First-principles data

| Formula | Symmetry | System | Theory | Result | experiment |
|---|---|---|---|---|---|
| Ag2In2GeSe6 | Cc | on the r2SCAN+rVV10 structure | B3LYP | calculated energy gap 1.6 eV | band gap = 1.55 eV (300 K, optical absorption edge) |
| CsGdHgSe3 | Cmcm | - | r2SCAN+rVV10 | cell volume per atom 31 Å³ per atom | volume = 31.44 Å³/atom (153 K, diffraction) |